TiCoPt in Cmcm, #63 by r2SCAN meta-GGA → mean atomic volume 14 Å3/atom
K3FeO3 in C2/m, #12 by r²SCANh → mean atomic volume 18 Å3/atom; vs observed: volume 18.04 Å³/atom (diffraction)
Y3AlN2 in P63/mmc, #194 by r2SCAN meta-GGA → mean atomic volume 18 Å3/atom
Cu2HgSiS4 in Pmn21 by r2SCAN meta-GGA → mean atomic volume 19 Å3/atom
ScO2H in R-3m, #166 by r2SCAN meta-GGA → mean atomic volume 10 Å3/atom
BaSI in C2/m by r²SCAN+rVV10 → mean atomic volume 36 Å3/atom
monoclinic perovskite bismuth scandium oxide by r²SCAN+rVV10 → mean atomic volume 14 Å3/atom; vs observed: BiScO3 (C2): volume 13.73 Å³/atom (diffraction)
RuGa2 in P4/mmm, #123 by r2SCAN meta-GGA → mean atomic volume 17 Å3/atom
K2Pb2Se3 in C2/c, #15 by r²SCAN+rVV10 → mean atomic volume 33 Å3/atom
KMnO4 in P21/c by r²SCAN+rVV10 → mean atomic volume 16 Å3/atom; vs observed: KMnO4 (Pnma): volume 16.20 Å³/atom (diffraction)
Ca4Hf4O11 in Pm, #6 by r2SCAN meta-GGA → mean atomic volume 13 Å3/atom
Ba3CaRu2O9 in P63/mmc by r2SCAN meta-GGA → mean atomic volume 15 Å3/atom; vs observed: volume 14.64 Å³/atom (diffraction)
InAlTe3 in Cm, #8 by r²SCAN+rVV10 → mean atomic volume 34 Å3/atom
B2 CaHg by r2SCAN meta-GGA → mean atomic volume 26 Å3/atom
MgHgSi2P4 in I-4, #82 by r2SCAN meta-GGA → mean atomic volume 21 Å3/atom
Zr3RuO in Cmcm, #63 by r2SCAN meta-GGA → mean atomic volume 17 Å3/atom
PrInO3 in Pnma by r²SCAN+rVV10 → mean atomic volume 14 Å3/atom
CaBe2P2 in P-3m1, #164 by LAK → mean atomic volume 16 Å3/atom
Dy5BS4 in I4/m, #87 by r2SCAN meta-GGA → mean atomic volume 21 Å3/atom
Ge2MoO6 in C2/c by r²SCAN+U → mean atomic volume 13 Å3/atom
NaAlSe2 in I4/mcm, #140 by r2SCAN meta-GGA → mean atomic volume 23 Å3/atom; vs observed: NaAlSe2 (C2/c): volume 24.88 Å³/atom (diffraction)
Rh2Al5 in P63/mmc, #194 by r2SCAN meta-GGA → mean atomic volume 15 Å3/atom
PbMgGa2N4 in I-42m, #121 by r2SCAN meta-GGA → mean atomic volume 13 Å3/atom
Ba4P2O in I4/mmm, #139 by r²SCAN+rVV10 → mean atomic volume 31 Å3/atom